In experiments on unstrained AlN (phase not stated), the band gap is 6.2 eV (298 K, second group's measurement, ±0.1 eV, optical absorption). PBE+D3 predicts that rock-salt aluminum nitride (+2% [111] uniaxial strain) has a computed band gap Eg of 4.26 eV. PBE predicts that hafnium germanate (HfGeO4) (P-4m2, no. 115) has an enthalpy of formation of -2.32 eV per atom. PBE+D3(BJ) gives Mg2AsCl (P3m1, no. 156) a Hill shear modulus of 18.99 GPa, an aggregate Young's modulus Y (VRH) of 50.65 GPa, an elastic stiffness constant C11 of 90.47 GPa, an elastic stiffness constant C12 of 36.66 GPa and an elastic stiffness constant C13 of 26.63 GPa. SevenNet-l3i5 (machine-learned potential) predicts that Ba2PbSnSe6 (P4/mmm) has an enthalpy of formation of -0.82 eV per atom. PBEsol gives TiHf (Pmm2) (+2% uniaxial strain along [100]) a cell parameter a of 3.045 Å, a b-axis length of 4.691 Å, a cell parameter along the c axis of 8.122 Å, a ρ of 9.719 g cm⁻³, a mean distance to the closest neighbouring atom of 2.800 Å and a shortest center-to-vertex distance in the Hf coordination polyhedron of 2.731 Å. optB88-vdW gives HfMoN2 (P-3m1, no. 164) (+2.25% [1-100] uniaxial strain) (remark: doubtful) a mean carrier speed at the Fermi energy of 3.251 10⁵ m/s. PBEsol predicts that Hf2WTiO8 (Cmm2) (-3.6% uniaxial strain along [001]) has an average DOS within approximately ±0.4 eV of the Fermi level of 0.384 states/eV per atom, a spin polarization P close to the Fermi level of 39.26 %, a maximum spin magnetic moment on a single atom of 0.837 Bohr magnetons, an energy difference ΔE with respect to the unstrained lattice of 15.44 meV/atom and a uniaxial stress σ (positive in tension) of -10.80 GPa. PBE+D3(BJ) gives AgAsCl4 (P-1) (on the lattice of AgSbCl4) a computed band gap Eg of 0.00 eV. r2SCAN gives wurtzite-stannite silver zinc tin sulfide a directionally averaged hole effective mass (harmonic mean) of 0.435 m_e and an E − E(I-4) of 11.05 meV/atom. PET-OMat-S (machine-learned potential) gives ordered GaTe0.5S0.5 (R-3m, no. 166) (biaxially strained by +0.5% in the (10-10) plane) a mean atomic volume of 22.3 Å³/atom. Experimentally, unstrained MgTe (wurtzite, P63mc) has a density of 3.85 g/cm³. PBEsol gives magnesium telluride (MgTe) (Fm-3m, no. 225) (biaxially strained by +0.5% in the (001) plane) a ρ of 4.862 g cm⁻³, a mean distance to the closest neighbouring atom of 2.946 Å, a shortest center-to-vertex distance in the Te coordination polyhedron of 2.946 Å, a longest Te bond length in the first coordination shell of 2.968 Å and a (001) out-of-plane strain of -0.248 %. LDA gives Cs2ZrPCl (P-6m2, no. 187) a computed band gap Eg of 0.00 eV. PET-MAD-S 1.6+D3(BJ) (machine-learned potential) predicts that InGaSe3 (P63/mmc, no. 194) has a mean atomic volume of 24.5 Å³/atom. MACE-MPA-0 (machine-learned potential) predicts that Ba2SiMnS6 (P-3m1, no. 164) has an enthalpy of formation of -1.17 eV per atom. LDA gives In2BN3 (P63mc) (remark: doubtful: it includes the strain energy of another functional's geometry) an enthalpy of formation of -0.05 eV per atom. PET-OMat-S (machine-learned potential) predicts that ditungsten nitride (W2N) (P-31m, no. 162) (biaxially strained by -1% in the (0001) plane) has an energy difference ΔE with respect to the unstrained lattice of 2.367 meV/atom and a mean in-plane stress (negative in compression) of -3.229 GPa. In experiments on unstrained Al2Cu (I4/mcm), the volume is 14.96 Å³/atom (diffraction). PET-MAD-S 1.6 (machine-learned potential) gives fluorite-type Al2Cu (Fm-3m, no. 225) (biaxially strained by +1% in the (111) plane) a mean atomic volume of 16.2 Å³/atom. Tersoff (force field) gives Ge15Si (Pm) (-1.5% uniaxial strain along [010]) an energy difference ΔE with respect to the unstrained lattice of 2.226 meV/atom and a uniaxial stress σ (positive in tension) of -2.132 GPa. As measured, Sr2CaWO6 (double perovskite, P21/c) at ambient pressure has a band gap of 3.51 eV (powder, optical gap quoted from earlier work). HSE06@PBE gives cubic Sr2CaWO6 (at 4 gigapascals) a computed min. direct gap of 4.771 eV. PBE+U gives perovskite thulium orthochromite a mean atomic volume of 11.1 Å³/atom. PBE predicts that ZrSi3O8 (Fmm2, no. 42) (-3% [001] uniaxial strain) (remark: doubtful) has a directionally averaged hole effective mass (harmonic mean) of 2.086 m_e. PBEsol predicts that FeB4 (Pnnm) (at 5 GPa) has a longest Fe bond length in the first coordination shell of 2.218 Å and a volumetric strain of -1.695 %. optB88-vdW gives ordered Sn0.5Si0.5O2 (I-4, no. 82) (same cell size and shape as GeSiO4) a directionally averaged hole effective mass (harmonic mean) of 2.198 m_e, an elastic stiffness constant C11 of 53.65 GPa, an elastic stiffness constant C12 of 23.71 GPa, an elastic stiffness constant C13 of 50.99 GPa and an elastic stiffness constant C33 of 52.18 GPa. Experimentally, SnSe (Fm-3m) has a = 6.02 Å (cF8). Experimentally, SnSe (Pnma) has a density of 6.179 g/cm³ (273 K). PBE predicts that rock-salt SnSe (Fm-3m) has a ρ of 5.897 g cm⁻³, a mean distance to the closest neighbouring atom of 3.031 Å, a cell parameter a of 6.061 Å and a mean bond length between the Sn site and its 6 nearest neighbours of 3.031 Å. PET-MAD-S 1.6 (machine-learned potential) predicts that Hf4Al2CN (P-3m1, no. 164) has a Hill shear modulus of 116.0 GPa, an aggregate Young's modulus Y (VRH) of 272.9 GPa, an elastic stiffness constant C11 of 290.8 GPa, an elastic stiffness constant C12 of 51.76 GPa, an elastic stiffness constant C13 of 76.61 GPa and an elastic stiffness constant C33 of 274.3 GPa. In the lab, In0.5Ga0.5P (alloy, F-43m) shows an electron mass of 0.092 m_e (film, optically detected cyclotron resonance). PBE gives CuAu-ordered In0.5Ga0.5P (P-4m2, no. 115) (same cell size and shape as InAlP2) a CBM effective mass of 0.07 m_e. r2SCAN predicts that yttrium orthoaluminate (YAlO3) (R3m, no. 160) has a CBM effective mass of 0.55 m_e. When Zn (P63/mmc) is measured, the volume is 15.21 Å³/atom (diffraction). PBE gives hexagonal close-packed zinc a mean atomic volume of 15.1 Å³/atom. PET-OMAD-S (machine-learned potential) gives HfNbCN (P3m1) a lowest zone-center optical phonon frequency (negative if imaginary) of 133.3 cm-1. PBEsol predicts that KBSi2O6 (P212121, no. 19) (at 4.5 gigapascals) (remark: doubtful) has a directionally averaged hole effective mass (harmonic mean) of 9.067 m_e. MS2 predicts that a 2D sheet of vanadium disulfide (VS2) has an ionization potential of 6.22 eV. PBEsol gives CaCdS2O8 (Amm2, no. 38) (-1.2% [100] uniaxial strain) a longest O bond length in the first coordination shell of 1.491 Å and an average transverse strain of 0.267 %.